First-principles data

* GdRh$_{5}$ (P6/mmm, hexagonal): GGA-PBE site magnetic moment (max.) 6.94 Bohr magnetons, J$_{s}$ 0.00 T, abs((N_↑ − N_↓)/(N_↑ + N_↓)) at E$_{F}$ 0.0 %
* LiCoPO$_{4}$ (Imma, orthorhombic): r2SCAN+U site magnetic moment (max.) 2.62 Bohr magnetons, J$_{s}$ 0.00 T, ferromagnetic stabilization energy relative to the lowest competing magnetic order -7 meV per magnetic atom; vs experiment: LiCoPO4 (olivine, Pnma): ordered moment 3.35 μB (for Co); LiCoPO4 (olivine, orthorhombic, Pnma): saturation moment per atom 0.5143 μB (along b, pulsed-field magnetization)
* Ca$_{2}$Ru(CN)$_{4}$ (P$\bar{1}$, triclinic): r2SCAN meta-GGA (remark: the magnetic order is undecided) site magnetic moment (max.) 0.09 Bohr magnetons, J$_{s}$ 0.00 T, abs((N_↑ − N_↓)/(N_↑ + N_↓)) at E$_{F}$ 44 %, ferromagnetic stabilization energy relative to the lowest competing magnetic order 3 meV per magnetic atom
* LiMn2InO4 (Cmmm): r2SCAN+U site magnetic moment (max.) 4.26 Bohr magnetons, J$_{s}$ 0.00 T, ferromagnetic stabilization energy relative to the lowest competing magnetic order -53 meV per magnetic atom
* Ge$_{3}$VO$_{8}$ (Cmmm, orthorhombic): r2SCAN meta-GGA site magnetic moment (max.) 0.81 Bohr magnetons, J$_{s}$ 0.00 T, ferromagnetic stabilization energy relative to the lowest competing magnetic order -5.6 meV per magnetic atom
* UIrS$_{3}$ (Pnma, orthorhombic): GGA-PBE site magnetic moment (max.) 1.82 Bohr magnetons, J$_{s}$ 0.27 T, abs((N_↑ − N_↓)/(N_↑ + N_↓)) at E$_{F}$ 63 %, ferromagnetic stabilization energy relative to the lowest competing magnetic order 19 meV per magnetic atom
* RbV$_{3}$O$_{6}$ (P$\bar{1}$, triclinic): r2SCAN+U (remark: the magnetic order is undecided) site magnetic moment (max.) 1.38 Bohr magnetons, J$_{s}$ 0.31 T, ferromagnetic stabilization energy relative to the lowest competing magnetic order 0.0 meV per magnetic atom
* TlMnRhSe$_{3}$ (R3m, rhombohedral): r2SCAN meta-GGA site magnetic moment (max.) 4.13 Bohr magnetons, J$_{s}$ 0.00 T, ferromagnetic stabilization energy relative to the lowest competing magnetic order -132 meV per magnetic atom
* Eu$_{2}$Pd$_{3}$AuGa$_{4}$ (P$\bar{4}$m2, tetragonal): r2SCAN meta-GGA (remark: the magnetic order is undecided) site magnetic moment (max.) 6.82 Bohr magnetons, J$_{s}$ 0.00 T, abs((N_↑ − N_↓)/(N_↑ + N_↓)) at E$_{F}$ 0.0 %, ferromagnetic stabilization energy relative to the lowest competing magnetic order -1 meV per magnetic atom
* Co$_{7}$O$_{8}$ (I$\bar{4}$m2, tetragonal): r2SCAN+U site magnetic moment (max.) 2.72 Bohr magnetons, J$_{s}$ 0.44 T, ferromagnetic stabilization energy relative to the lowest competing magnetic order -109.6 meV per magnetic atom
* CaNiO$_{2}$ (R$\bar{3}$m, rhombohedral): r2SCAN meta-GGA site magnetic moment (max.) 1.64 Bohr magnetons, J$_{s}$ 0.00 T, ferromagnetic stabilization energy relative to the lowest competing magnetic order -2 meV per magnetic atom
* NiAs-type CoSe (P6$_{3}$/mmc, hexagonal): r2SCAN+rVV10 site magnetic moment (max.) 1.50 Bohr magnetons, J$_{s}$ 0.52 T, abs((N_↑ − N_↓)/(N_↑ + N_↓)) at E$_{F}$ 8 %, ferromagnetic stabilization energy relative to the lowest competing magnetic order 9 meV per magnetic atom
* MnZrF$_{6}$ (P6$_{3}$/mmc, hexagonal): r2SCAN+U site magnetic moment (max.) 4.28 Bohr magnetons, J$_{s}$ 0.00 T, ferromagnetic stabilization energy relative to the lowest competing magnetic order -1 meV per magnetic atom
* BaMnH$_{3}$ (Pm$\bar{3}$m, cubic): r2SCAN meta-GGA (remark: the magnetic order is undecided) site magnetic moment (max.) 3.46 Bohr magnetons, J$_{s}$ 0.73 T, abs((N_↑ − N_↓)/(N_↑ + N_↓)) at E$_{F}$ 95 %, ferromagnetic stabilization energy relative to the lowest competing magnetic order 1 meV per magnetic atom
* BaAgMnV$_{2}$O$_{8}$ (Cm, monoclinic): r2SCAN+U site magnetic moment (max.) 3.27 Bohr magnetons, J$_{s}$ 0.00 T, ferromagnetic stabilization energy relative to the lowest competing magnetic order -4 meV per magnetic atom
* Sr$_{2}$GaRuO$_{6}$ (P4/mcc, tetragonal): r2SCAN meta-GGA site magnetic moment (max.) 1.44 Bohr magnetons, J$_{s}$ 0.00 T, ferromagnetic stabilization energy relative to the lowest competing magnetic order -100 meV per magnetic atom
* V$_{2}$Fe$_{4}$AlSi (R$\bar{3}$m, rhombohedral): r2SCAN meta-GGA site magnetic moment (max.) 1.00 Bohr magnetons, J$_{s}$ 0.00 T, abs((N_↑ − N_↓)/(N_↑ + N_↓)) at E$_{F}$ 0.0 %, ferromagnetic stabilization energy relative to the lowest competing magnetic order -8 meV per magnetic atom
* MnTcI2Cl4 (C2): r2SCAN+U site magnetic moment (max.) 4.46 Bohr magnetons, J$_{s}$ 0.00 T, ferromagnetic stabilization energy relative to the lowest competing magnetic order -15 meV per magnetic atom
* CsW$_{2}$Mo$_{2}$Cl$_{13}$ (C2, monoclinic): r2SCAN+U+rVV10 site magnetic moment (max.) 2.02 Bohr magnetons, J$_{s}$ 0.00 T, ferromagnetic stabilization energy relative to the lowest competing magnetic order -127.1 meV per magnetic atom
* KLaNbMoO$_{6}$ (P6$_{3}$/mmc, hexagonal): r2SCAN meta-GGA site magnetic moment (max.) 0.97 Bohr magnetons, J$_{s}$ 0.00 T, ferromagnetic stabilization energy relative to the lowest competing magnetic order -153 meV per magnetic atom
* VOF2 (Cc): r2SCAN meta-GGA site magnetic moment (max.) 0.72 Bohr magnetons, J$_{s}$ 0.00 T, ferromagnetic stabilization energy relative to the lowest competing magnetic order -7 meV per magnetic atom
* AgCr$_{2}$S$_{4}$ (R3m, rhombohedral): r2SCAN+rVV10 (remark: the magnetic order is undecided) site magnetic moment (max.) 2.62 Bohr magnetons, J$_{s}$ 0.47 T, abs((N_↑ − N_↓)/(N_↑ + N_↓)) at E$_{F}$ 93 %, ferromagnetic stabilization energy relative to the lowest competing magnetic order 1 meV per magnetic atom
* Fe$_{3}$O$_{4}$ (C2/m, monoclinic): r2SCAN+U site magnetic moment (max.) 3.89 Bohr magnetons, J$_{s}$ 0.00 T, ferromagnetic stabilization energy relative to the lowest competing magnetic order -98 meV per magnetic atom; vs experiment: Fe3O4 (Fd-3m): ordered moment 3.6 μB (single crystal, for Fe, 298 K, B (octahedral) site, possibly 1.2% Ti, room temperature uncertain); Fe3O4 (spinel, Fd-3m): saturation magnetisation 0.6 T (298 K)
* KCr$_{5}$Te$_{6}$Se$_{2}$ (C2/m, monoclinic): r2SCAN meta-GGA site magnetic moment (max.) 3.09 Bohr magnetons, J$_{s}$ 0.48 T, ferromagnetic stabilization energy relative to the lowest competing magnetic order 9 meV per magnetic atom